Computed values

DFT (r2SCAN) predicts that TiMoN [P21/c] has an average DOS within approximately ±0.4 eV of the Fermi level of 0.617 states/eV per atom.

DFT (PBEsol) predicts that Nd2Li3Ag [R-3m] (uniaxial strain ε = +3% along [0001]) has an average transverse strain of -0.775 %.

PET-MAD-S 1.6 (machine-learned potential) predicts that Fe2S3 [R-3c] (uniaxial strain ε = -3% along [0001]) has a V/N of 13.3 A^3/atom.

MACE-MPA-0 (machine-learned potential) gives wurtzite LiBr a V/N of 26.2 A^3/atom. As measured, LiBr (Fm-3m) has a volume of 20.81 Å³/atom (diffraction).

DFT (PBEsol) predicts that LiBiTi2O6 [R3] has a conduction-band effective mass of 1.58 mₑ.

DFT (PBEsol) gives SrCaNCl [R3m] (+2.4% biaxial strain in the (0001) plane) a strain-induced change in total energy of 9.525 meV atom⁻¹ and a ⟨σ_∥⟩ (tension positive) of 2.997 GPa.

DFT (PBEsol) predicts that SnSiO4 [P21] (+0.5% biaxial strain in the (010) plane) has a strain-induced change in total energy of -0.044 meV atom⁻¹ and a ⟨σ_∥⟩ (tension positive) of 0.257 GPa.

BLYP gives double perovskite Ba2ScNbO6 a calculated band-gap energy of 2.68 eV.

DFT (PBEsol) predicts that Ti6CN5 [C2/m] has a V/N of 9.4 A^3/atom.

DFT (PBE) predicts that AlNbCSi [R3m] has a V/N of 13.4 A^3/atom.

PET-OMat-S (machine-learned potential) gives TaNbVN3 [P3m1] (uniaxial strain ε = +1.5% along [0001]) a strain-induced change in total energy of 4.714 meV atom⁻¹ and an applied uniaxial stress (σ > 0 for tension) of 9.591 GPa.

DFT (PBEsol) predicts that LiMnO2 [Pmmn] has a V/N of 9.0 A^3/atom. Experiment gives it a volume of 9.23 Å³/atom (diffraction).

hybrid DFT (HSE06) predicts that SnO [Cmce] has a calculated band-gap energy of 2.14 eV. As measured, SnO (P4/nmm) has a band gap of 0.7 eV (indirect, optical absorption).

MACE-MPA-0 (machine-learned potential) gives Ga3ScO6 [Cm] a formation energy per atom of -2.43 eV atom⁻¹.

SevenNet-0+D3(BJ) (machine-learned potential) predicts that orthorhombic SiSe2 (biaxially strained by +0.5% in the (100) plane) (remark: doubtful: it relaxed to a cell whose proportions differ from the given one's by over 8%) has a V/N of 26.8 A^3/atom. When unstrained SiSe2 (Ibam) is measured, the volume is 28.28 Å³/atom (diffraction).

GFN1-xTB (tight binding) predicts that WMo3S3Se5 [P3m1] (+3% [0001]/[1-100] shear strain) (remark: doubtful: it relaxed to a cell whose proportions differ from the given one's by over 8%) has a calculated band-gap energy of 0.04 eV.